DFT results

| Crystal | Space group | System | Method | Remark | Result | measured |
|---|---|---|---|---|---|---|
| Hf1 N4 Si2 | Cc | - | PET-OMAD-S (machine-learned potential) | - | volume 10.6 Å³ per atom | - |
| Ga1 O1 Se1 Tl1 | Pmm2 | - | DFT (PBEsol) | - | volume 22.1 Å³ per atom | - |
| La3Pb | Pm-3m | - | PBE+rVV10L | - | volume 32.3 Å³ per atom | - |
| Ti (titanium) | Im3̄m | - | optB88-vdW | - | volume 17.0 Å³ per atom | volume = 17.68 Å³/atom (298 K, diffraction) |
| Ba1 Pb1 S6 Ti2 | P4/mmm | - | DFT (PBEsol) | - | formation energy -1.25 eV per atom | - |
| I1 Mg1 P1 Zn1 | - | freestanding sheet, +1% uniaxial strain in its plane, at right angles to a shortest lattice vector | PBE+D3(BJ) | doubtful | electron affinity 2.18 eV | - |
| ordered Sc₀.₂₅In₀.₂₅Al₀.₅N | I4̄ | -3% biaxial strain in the (001) plane, other dimensions held | DFT (PBEsol) | - | lowest optical phonon at the zone centre (negative if imaginary) 177.6 cm⁻¹; mean electronic relative permittivity 5.886; long-wavelength refractive index (mean over directions) 2.426; birefringence (extraordinary less ordinary index) -0.052 | - |
| Fe2 Mn1 Pd3 | Pmmm | - | DFT (PBEsol) | - | net magnetic moment 1.77 μB per atom | - |
| ordered InAl₀.₅Ga₀.₅O₃ | R3 | - | DFT (PBE) | - | elastic Debye temperature 526.6 K | - |
| Co2P | Fm-3m | +1.5% biaxial strain in the (001) plane | DFT (LDA) | without LO-TO splitting | highest zone-center phonon frequency 427 cm⁻¹ | - |
| ordered Ge₀.₅Si₀.₅O₂ | F4̄3m | - | DFT (PBE) | without LO-TO splitting | highest zone-center phonon frequency 1122 cm⁻¹ | - |
| Cs2 F6 Mo1 Na1 | Fm3̄m | -1.2% biaxial strain in the (111) plane | DFT (PBE) | - | lattice constant a 8.954 Å; density 4.616 g/cm³; mean distance to the nearest neighbour 2.326 Å; shortest distance from Mo to its first shell of neighbours 2.081 Å; longest distance from Mo to its first shell of neighbours 2.081 Å; strain normal to the (111) plane 0.876 % | - |